Calculated properties

GGA-PBEsol predicts that PbCl2-type BaI2 has a ΔE_f of -2.04 eV atom⁻¹. Experiment gives it a formation enthalpy of -2.081 eV/atom (PbCl2 type, 298 K).
optB88-vdW predicts that Ge2ZrTiO8 (space group P2/m, no. 10) (remark: doubtful: it includes the strain energy of another functional's geometry) has a ΔE_f of -2.65 eV atom⁻¹.
GGA-PBE predicts that TiPdGe (space group P-62m, no. 189) (remark: doubtful: it includes the strain energy of another functional's geometry) has a ΔE_f of -0.65 eV atom⁻¹.
PET-MAD-S 1.6+D3(BJ) (machine-learned potential) gives a sheet of Sb2S3 (space group Pnma) (1 layer) a ΔE_f of -0.27 eV atom⁻¹.
GGA-PBEsol gives ilmenite MgTiO3 a ΔE_f of -3.06 eV atom⁻¹. In the lab, MgTiO3 (R-3) shows a formation enthalpy of -1570 kJ/mol, or -3.26 eV/atom (298 K, Kubaschewski's thermochemical tables).
GGA-PBEsol gives Al2Ga2PSb3 (space group Amm2, no. 38) a ΔE_f of -0.15 eV atom⁻¹.
PBE+D3(BJ) gives ordered Sn0.5Ge0.5 (space group P6_3mc, no. 186) (remark: doubtful: it includes the strain energy of another functional's geometry) a ΔE_f of 0.04 eV atom⁻¹.
r²SCAN predicts that a two-dimensional crystal of NbWTe3S has a ΔE_f of -0.45 eV atom⁻¹.
LDA predicts that WO2F2 (space group Cmcm) (remark: doubtful: it includes the strain energy of another functional's geometry) has a ΔE_f of -2.77 eV atom⁻¹.
PET-OMat-S (machine-learned potential) predicts that PdPtGe (space group Pm, no. 6) has a ΔE_f of -0.47 eV atom⁻¹.
GGA-PBEsol gives ordered Hf0.5Ti0.5Ge (space group Amm2, no. 38) a ΔE_f of -0.53 eV atom⁻¹.
r2SCAN+D3(BJ) predicts that InTe (space group R3m, no. 160) (remark: doubtful: it includes the strain energy of another functional's geometry) has a ΔE_f of -0.45 eV atom⁻¹. As measured, InTe (I4/mcm) has a formation enthalpy of -17.2 kcal/mol (298 K).
PBE+D3 gives Te11Se (space group C2, no. 5) (remark: doubtful: it includes the strain energy of another functional's geometry) a ΔE_f of 0.01 eV atom⁻¹.
GGA-PBE predicts that In3P2As (space group Cm, no. 8) has a ΔE_f of -0.25 eV atom⁻¹.
GGA-PBE gives CsAgCl2 (space group Cmcm, no. 63) a ΔE_f of -1.26 eV atom⁻¹.
PBE+D3 predicts that KSnO3 (space group P4mm) has a ΔE_f of -1.14 eV atom⁻¹.
PBE+D3(BJ) gives a sheet of CrSiTe3 (space group R-3) (1 layer) a ΔE_f of -0.08 eV atom⁻¹.
PET-OMAD-S (machine-learned potential) gives zinc-blende InP (space group F-43m) a ΔE_f of -0.20 eV atom⁻¹. When it is measured, the formation enthalpy is -75 kJ/mol (298 K, thermochemical tables).
SevenNet-l3i5+D3(BJ) (machine-learned potential) gives H4MgCdO4 (space group C2/m, no. 12) a ΔE_f of -1.41 eV atom⁻¹.
MACE-MPA-0+D3(BJ) (machine-learned potential) gives LuGa3O6 (space group Cm, no. 8) a ΔE_f of -2.51 eV atom⁻¹.
SevenNet-l3i5 (machine-learned potential) gives CoSbS (space group P2_13, no. 198) a ΔE_f of -0.37 eV atom⁻¹.
vdW-DF-C09 gives RuO2 (space group P42/mnm) (remark: doubtful: it includes the strain energy of another functional's geometry) a ΔE_f of -1.28 eV atom⁻¹. Experiment gives it a formation enthalpy of -72.8 kcal/mol, or -1.05 eV/atom (298 K).
LDA predicts that a two-dimensional crystal of ordered In0.5Ga0.5S (space group P6_3mc, no. 186) (1 ML) has a ΔE_f of -0.64 eV atom⁻¹.
GGA-PBEsol gives BiScSb2Se2Te4 (space group Pm) (remark: doubtful: it includes the strain energy of another functional's geometry) a ΔE_f of -0.46 eV atom⁻¹.